First-principles data

Crystal	Space group	Functional	Result
PrScO3	Pnma	the Hubbard-I limit (on PBEsol, with multiplets scaled to measurement)	valence of the f ion in the Hubbard-I limit 3; energy to transfer an electron from the valence band to the f shell (Hubbard-I) 5.6 eV
elpasolite Cs2LiCeCl6	-	the Hubbard-I limit (on PBEsol, with multiplets scaled to measurement)	valence of the f ion in the Hubbard-I limit 3; energy to transfer an electron from the valence band to the f shell (Hubbard-I) 6.1 eV
YbNi2Al3	P6/mmm, no. 191	the Hubbard-I limit (on PBEsol, with multiplets scaled to measurement)	valence of the f ion in the Hubbard-I limit 3; energy to transfer an electron from the valence band to the f shell (Hubbard-I) 0.7 eV
YbAg	Pm-3m, no. 221	the Hubbard-I limit (on PBEsol, with multiplets scaled to measurement)	valence of the f ion in the Hubbard-I limit 2